* Sc2AsPO8 [I-4m2], -0.75% equibiaxial strain in (001): mBJ calculated energy gap 5.38 eV
* AlB3As4 [Pmm2]: HSE06@PBE calculated energy gap 1.17 eV
* Zr2TiO6 [P-3m1]: DFT-r2SCAN calculated energy gap 2.33 eV
* fcc rhodium metal: LDA (VWN) calculated energy gap 0.00 eV; vs lab value: band gap 0 eV (a metal, no gap)
* Rb2KFeF6 [Fm-3m]: MS2 calculated energy gap 2.50 eV
* rammelsbergite (NiAs2) [Pnnm]: RPBE calculated energy gap 0.00 eV; vs lab value: band gap 0.05 eV (β, rammelsbergite, marcasite type, ceramic, approximate thermal gap from 400-500 K data, sintered sample, resistivity versus temperature)
* SnMgS2 [P-6m2]: PBE0@PBE calculated energy gap 1.89 eV
* Mg2ZnO3 [P-3m1], under uniaxial strain of -1.5% in the [0001] direction: DFT-HSE06 calculated energy gap 5.04 eV
* Cu2TaNbS6 [Pmc2_1]: r2SCAN0 calculated energy gap 1.97 eV
* WSSe [Pm]: HSE06@PBE calculated energy gap 1.29 eV; vs lab value: WSSe (P3m1): optical gap 1.89 eV (film, 1 layer, 4 K, reflectance contrast and photoluminescence)
* PbCaTa2O6 [P4/mmm], at 8 GPa: HSEsol calculated energy gap 0.00 eV
* Ge3Si5 [Pm], under uniaxial strain of -2.4% in the [100] direction, other dimensions fixed: DFT-PBE (remark: doubtful: the gap is so narrow that the bands may be crossed or inverted) calculated energy gap 0.07 eV